Computed values

Task: estimate the rVV10 result for Co3NiAl4 in P3m1.
Answer: DOS near EF (about ±0.2 eV) 0.915 states/eV per atom, spin polarization near EF -39.82 %, isotropic shear modulus μ (Hill approximation) 46.29 GPa, Hill Young's modulus EH 123.9 GPa, C11 198.1 GPa and C12 96.79 GPa

Q: What does DFT-PBEsol give for CaAg₂Se₄ in I4₁/a (at 3 GPa)?
A: The atomic volume is 22.1 Å3/atom.

Task: estimate the r²SCAN+D3(BJ) result for Hg₃Bi₂S₂Cl₈ in C2/m ((100) biaxial strain, ε = -0.8%).
Answer: atomic volume 26.4 Å3/atom
In the lab, unstrained Hg3Bi2S2Cl8 (C2/m) shows a volume of 26.40 Å³/atom (293 K, diffraction).

Q: What does DFT-PBEsol give for Ni₂Cu in P2/m?
A: The ΔHf is 0.03 eV per atom.